Computed values

| formula | space group | system | functional | remark | result | expt. |
|---|---|---|---|---|---|---|
| hexagonal C2SiTi | No. 186 | - | PBE | - | lowest optical phonon at the zone centre (negative if imaginary) 101.7 cm⁻¹ | - |
| trigonal thallium indium nitride (TlInN2) | No. 156 | - | PBEsol | - | volume 16.3 Å³/atom | - |
| monoclinic Ge2N4Sn | No. 6 | -2.25% uniaxial strain along [100] | MACE-MPA-0 (machine-learned potential) | - | energy relative to the unstrained cell 2.181 meV/atom; uniaxial stress, positive in tension -2.099 GPa | - |
| monoclinic O10SbTa3 | No. 6 | - | PBE | - | volume 14.1 Å³/atom | - |
| rhombohedral B2NP | No. 160 | - | PBEsol | doubtful: the gap is so narrow that the bands may be crossed or inverted | calculated band gap 0.06 eV | - |
| tetragonal cobalt nickel germanide (CoNi2Ge6) | No. 139 | - | PBE | - | density of states within about 0.2 eV of the Fermi level 0.411 states/eV per atom; shear modulus (Hill average) 34.40 GPa; Young's modulus (Hill average) 93.09 GPa; elastic constant C11 152.6 GPa; elastic constant C12 81.70 GPa; elastic constant C13 83.04 GPa | - |
| epsilon-FeSi | P213 | +1.6% biaxial strain in the (001) plane, other dimensions held | GW (G0W0@PBEsol) | - | calculated smallest direct gap 0.237 eV | unstrained FeSi (P213): smallest direct gap = 0.08 eV (single crystal, 4.2 K, infrared reflectivity and THz spectroscopy) |
| ZrSe2 | P-3m1 | - | PBE+D3(BJ) | - | shear modulus (Hill average) 26.65 GPa; Young's modulus (Hill average) 63.96 GPa; elastic constant C11 110.5 GPa; elastic constant C12 22.12 GPa; elastic constant C13 8.73 GPa; elastic constant C33 48.70 GPa | - |
| Ru3Pt | Imm2 | +1.5% biaxial strain in the (001) plane | r2SCAN | - | density of states within about 0.2 eV of the Fermi level 1.101 states/eV per atom; mean Fermi velocity 3.897 10⁵ m/s; energy relative to the unstrained cell 11.73 meV/atom; mean in-plane stress, positive in tension 8.715 GPa | - |
| orthorhombic SrSnO3 | Pnma | -1% uniaxial strain along [010] | MACE-MPA-0 (machine-learned potential) | - | volume 13.7 Å³/atom | unstrained SrSnO3 (Pnma): volume = 13.13 Å³/atom (diffraction) |
| orthorhombic nickel germanide | - | -0.5% uniaxial strain along [001] | LDA | - | lattice constant a 5.242 Å; lattice constant b 3.435 Å; lattice constant c 5.645 Å; density 8.581 g/cm³; mean distance to the nearest neighbour 2.297 Å; shortest distance from Ge to its first shell of neighbours 2.297 Å | NiGe (Pnma): a = 5.4, b = 3.45, c = 5.85 Å (powder, X-ray diffraction, on the paper's own axes) |
| low-temperature 4H-strontium manganite | - | - | PBEsol | not the ground state | lattice constant a 5.437 Å; lattice constant b 9.376 Å; lattice constant c 9.073 Å; density 5.474 g/cm³; mean distance to the nearest neighbour 1.994 Å; shortest distance from Mn to another atom 1.848 Å | a = 5.444, b = 9.421, c = 9.063 Å (4-layer polytype, powder, 100 K, combined neutron and synchrotron X-ray Rietveld refinement, on the paper's own axes) |